Computed values

crystal & symmetry & system & theory & calculated E$_{g}$ [eV] & measured \\
\hline
Ba$_{4}$Ga$_{4}$SnSe$_{12}$ & No. 114 & based on the r²SCAN-rVV10 crystal structure & G₀W₀@HSE06 & 3.1 & band gap 2.16 eV (tetragonal) \\
Cs$_{2}$CdGe$_{3}$S$_{8}$ & No. 19 & based on the r²SCAN-rVV10 crystal structure & r²SCANh & 3.4 & band gap 3.38 eV (orthorhombic) \\
LuCd$_{4}$O(BO$_{3}$)$_{3}$ & No. 8 & - & hybrid DFT (HSE06) & 3.7 & - \\
ytterbium hexaboride & No. 221 & - & vdW-DF3-opt2 & 0.0 & band gap 0.32 eV (cubic hexaboride (CsCl-type arrangement), single crystal, 30 K, ARPES with K-dosing and non-parabolic dispersion fits) \\
monoclinic double perovskite Sr$_{2}$InNbO$_{6}$ & - & - & r²SCAN+rVV10 & 4.3 & - \\
CsLaP$_{4}$O$_{12}$ & No. 4 & structure from r2SCAN relaxation & mTASK & 6.9 & - \\
CsGdHgSe$_{3}$ & No. 63 & - & B3LYP & 2.6 & band gap 2.53 eV (orthorhombic, single crystal, (001) face) \\
Sr2CaWO6 & P21/c & - & RPBE & 3.1 & band gap 3.51 eV (double perovskite, powder, optical gap quoted from earlier work) \\